Within RPA@r²SCAN, cubic CuPd2Mg (Fm-3m) is found to have an E_f of -0.51 eV/atom.
Within BEEF-vdW, Zn4SSe2Te (I-42m) is found to have a single-crystal elastic constant C13 of 42.37 GPa, a single-crystal elastic constant C33 of 74.78 GPa, a single-crystal elastic constant C44 of 36.39 GPa, a Poisson's ratio νH in the Hill approximation of 0.287, a polycrystalline P-wave velocity of 4.251 km/s and a vt (polycrystal) of 2.323 km/s.
Within r2SCAN meta-GGA, hexagonal CaMg2BN3 (P63/mmc) (remark: doubtful: the gap is so narrow that the bands may be crossed or inverted) is found to have a theoretical minimum direct energy gap of 1.164 eV.
monoclinic PB3O6 (C2) was studied in PBE0, where its theoretical VBM–CBM gap equals 6.88 eV.
Within rVV10, SnBi4S7 (P-3m1) (-1.2% uniaxial strain along [11-20]) is found to have a frequency of the lowest Γ-point optical mode (negative values denote imaginary frequencies) of 17.81 cm-1.
monoclinic CuIrCoBa (Cm) was studied in HISS (remark: doubtful), where its ΔH_mix relative to BaIr2Cu (R3m) and BaCo2Cu (R3m) equals -55.20 meV atom⁻¹.
Within r²SCAN+rVV10, trigonal InZnMoF6 (P312) is found to have a net magnetization of 0.33 μB/atom.
Within PET-OMAD-S (machine-learned potential), HfZr2GeC4 (P3m1) is found to have a modulus of rigidity (Hill average) of 41.85 GPa, a modulus of elasticity (Hill average) of 114.8 GPa, a single-crystal elastic constant C11 of 213.3 GPa, a single-crystal elastic constant C12 of 121.6 GPa, a single-crystal elastic constant C13 of 109.5 GPa and a single-crystal elastic constant C33 of 227.3 GPa.
rhombohedral AlBP2 (R3m) ([0001] axis strained uniaxially by -1%) was studied in DFT (PBEsol), where its theoretical VBM–CBM gap equals 0.43 eV.
Within r2SCAN meta-GGA, Ta2WVC2 (Pm) is found to have a density ρ of 13.49 g/cm^3, an average nearest-neighbour interatomic distance of 2.094 Å, a cell parameter a of 4.773 Å, a unit-cell edge length b of 3.048 Å, a lattice parameter c of 5.251 Å and a lattice angle β of the conventional cell of 91.09 degrees.
Within DFT (PBEsol), AgTlSe (Pnma) (-0.8% biaxial strain in the (010) plane) is found to have a cell volume per atom of 23.2 Å3/atom. Experiment gives unstrained AgTlSe (Pnma) a volume of 25.11 Å³/atom (diffraction).
rhombohedral LaNaSe2 (R-3m) was studied in DFT (PBEsol), where its cell volume per atom equals 27.7 Å3/atom.
Within AM05, rhombohedral Al4NiLaGe2 (R-3m) (biaxially strained by +2% in the (0001) plane, cell otherwise fixed) is found to have a DOS near EF (about ±0.2 eV) of 0.250 states/eV per atom.
cubic CuNi7 (Fm-3m) (fixed Pd7Cu cell) was studied in DFT-LDA, where its theoretical VBM–CBM gap equals 0.00 eV.
Within B1WC, orthorhombic AlGa5P4Sb2 (Pmm2) (biaxially strained by +1.5% in the (001) plane, cell otherwise fixed) is found to have a theoretical minimum direct energy gap of 1.070 eV.
Within DFT (PBEsol), tetragonal ZnAgCuSiTe4 (I-4) is found to have an E_f of -0.12 eV/atom.
Within PET-MAD-S 1.6 (machine-learned potential), tetragonal ordered InAs0.5P0.25Sb0.25 (I-4) is found to have a cell volume per atom of 29.2 Å3/atom.
trigonal WBaF6 (P312) was studied in r2SCAN meta-GGA, where its cell volume per atom equals 19.3 Å3/atom.
tetragonal Al2SSe2 (I41md) was studied in r2SCAN meta-GGA, where its cell volume per atom equals 27.4 Å3/atom.
orthorhombic CuLi4NBrCl (Imm2) was studied in HSE06 hybrid DFT, where its theoretical minimum direct energy gap equals 2.422 eV.
Within DFT (PBEsol), K3H2F (P-3m1) is found to have a theoretical VBM–CBM gap of 3.41 eV.
monoclinic ordered SiS0.5Te0.5Se (Cm) was studied in HSE12s (remark: doubtful: it includes the strain energy of another functional's geometry), where its ΔH_mix relative to Si2SSe3 (Cm) and Si2STe3 (Cm) equals 7.395 meV atom⁻¹.
Within PET-OMat-S (machine-learned potential), trigonal V3NbCN3 (P3m1) is found to have a single-crystal elastic constant C44 of 178.4 GPa, a Poisson's ratio νH in the Hill approximation of 0.225, a polycrystalline P-wave velocity of 9.646 km/s, a vt (polycrystal) of 5.743 km/s and a Debye temperature ΘD from the average sound velocity of 896.4 K.
tetragonal Ag2HOCl (P4mm) was studied in SCAN, where its theoretical minimum direct energy gap equals 1.978 eV.
tetragonal ordered Ti0.5Zr0.5MoSi (I4mm) was studied in MACE-MPA-0 (machine-learned potential), where its modulus of rigidity (Hill average) equals 59.16 GPa, its modulus of elasticity (Hill average) equals 161.9 GPa, its single-crystal elastic constant C11 equals 249.9 GPa, its single-crystal elastic constant C12 equals 232.1 GPa, its single-crystal elastic constant C13 equals 133.9 GPa and its single-crystal elastic constant C33 equals 338.9 GPa.
KRuSe2 (R3m) was studied in DFT (PBEsol), where its theoretical VBM–CBM gap equals 0.00 eV.
Within HSE06 hybrid DFT, rhombohedral In4BAs3Sb2 (R3m) is found to have a theoretical VBM–CBM gap of 0.00 eV.
Within PET-OMAD-S (machine-learned potential), tetragonal InAg5Ca (I-4m2) is found to have a single-crystal elastic constant C44 of 18.64 GPa, a Poisson's ratio νH in the Hill approximation of 0.352, a polycrystalline P-wave velocity of 3.663 km/s, a vt (polycrystal) of 1.753 km/s and a Debye temperature ΘD from the average sound velocity of 217.9 K.
Within LDA (VWN), AuAlS2 (R-3m) is found to have a theoretical VBM–CBM gap of 1.42 eV.
rhombohedral ordered Ge0.5Si3.5C (R3m) (biaxially strained by -3% in the (0001) plane, cell otherwise fixed) was studied in HSE03, where its theoretical VBM–CBM gap equals 0.00 eV.
ZrCo2Si2 (I4/mmm) was studied in DFT-LDA, where its DOS near EF (about ±0.2 eV) equals 0.544 states/eV per atom.
MgAuZn2 (I4/mmm) (on the lattice of MgPdZn2) was studied in DFT (PBEsol), where its DOS near EF (about ±0.2 eV) equals 0.304 states/eV per atom, its mean Fermi speed equals 9.364 10⁵ m/s, its direction-averaged Drude plasma frequency equals 8.019 eV, its unscreened plasma energy in the basal plane equals 8.233 eV, its ωp ∥ c equals 7.571 eV and its ρ × λ (directional average) equals 8.875 10⁻¹⁶ Ω m².